First-principles data

crystal & space group & system & theory & remark & formation energy from the elements [eV/atom] & measured \\
\hline
Co3Au3Sn2 & R-3m & - & GGA-PBE & doubtful: it relaxed to a cell whose proportions differ from the given one's by over 8% & 0.15 & - \\
orthorhombic Sb$_{7}$GaP$_{4}$As$_{4}$ & Pmm2, No. 25 & - & PET-OMAD-S (machine-learned potential) & - & 0.04 & - \\
orthorhombic ordered GaTe$_{0.25}$Se$_{0.25}$S$_{0.5}$ & Fmm2, No. 42 & - & PET-OMAD-S (machine-learned potential) & - & -0.38 & - \\
orthorhombic Ta$_{3}$VS$_{10}$ & Pmm2, No. 25 & - & GGA-PBE & - & -0.53 & - \\
monoclinic ordered Sn$_{0.875}$Ge$_{0.125}$ & Cm, No. 8 & - & GGA-PBEsol & - & 0.04 & - \\
Eu2AgGe3 & Fddd & - & PBE+U & - & -0.53 & - \\
orthorhombic Cs$_{4}$Si$_{3}$Se$_{3}$ & Fmm2, No. 42 & - & PET-OMAD-S (machine-learned potential) & - & -0.50 & - \\
trigonal In$_{6}$PAs$_{2}$Sb$_{3}$ & P3m1, No. 156 & - & GGA-PBEsol & - & -0.10 & - \\
orthorhombic TiTaO$_{4}$ & Cmmm, No. 65 & - & GGA-PBE & - & -2.85 & - \\
hexagonal ordered Cs$_{3}$SeI$_{0.5}$Cl$_{0.5}$ & P$\bar{6}$m2, No. 187 & - & r²SCAN & - & -1.40 & - \\
rhombohedral Y$_{3}$Sc$_{4}$N$_{7}$ & R$\bar{3}$m, No. 166 & R-3m order with 29% unlike pairs & TPSS & doubtful: it includes the strain energy of another functional's geometry & -1.89 & - \\
tetragonal HfRhSiP & P4/nmm, No. 129 & - & LDA & doubtful: it includes the strain energy of another functional's geometry & -0.86 & - \\
NaZnP & P4/nmm & - & revPBE & doubtful: it includes the strain energy of another functional's geometry & -0.40 & - \\
Cd3Zn2S3Se2 & R3m & - & revTPSS & doubtful: it includes the strain energy of another functional's geometry & -0.59 & - \\
orthorhombic AuGa & Cmmm, No. 65 & - & r²SCAN & - & -0.09 & - \\
InGaS2 & P-6m2 & - & LDA & - & -0.65 & - \\
cubic Hg$_{3}$Bi & Fm$\bar{3}$m, No. 225 & - & GGA-PBEsol & - & 0.06 & - \\
trigonal CSiO$_{4}$ & P321, No. 150 & - & MS2 & doubtful: it includes the strain energy of another functional's geometry & -1.54 & - \\
tetragonal TiTaCN & P4/mmm, No. 123 & - & WC & - & -1.40 & - \\
monoclinic AlNbBi$_{2}$Cl$_{2}$ & P2/m, No. 10 & - & LDA & doubtful: it includes the strain energy of another functional's geometry & -0.45 & - \\
orthorhombic Dy$_{2}$Ni$_{3}$Ga$_{9}$ & Cmcm, No. 63 & - & GGA-PBE & - & -0.49 & - \\
monoclinic CuZr & Cm, No. 8 & - & SCAN & doubtful: it includes the strain energy of another functional's geometry & -0.20 & - \\
NaYF4 & R-3m & - & r²SCAN & doubtful: it includes the strain energy of another functional's geometry & -3.97 & NaYF4 (alloy, P-6): formation enthalpy = -2311 kJ/mol (298 K, oxide melt solution calorimetry) \\
orthorhombic GeS2 & Fdd2 & - & PBE+D3(BJ) & - & -0.41 & GeS2 (P21/c): formation enthalpy = -125 kJ/mol (at 298 K, by fluorine bomb calorimetry) \\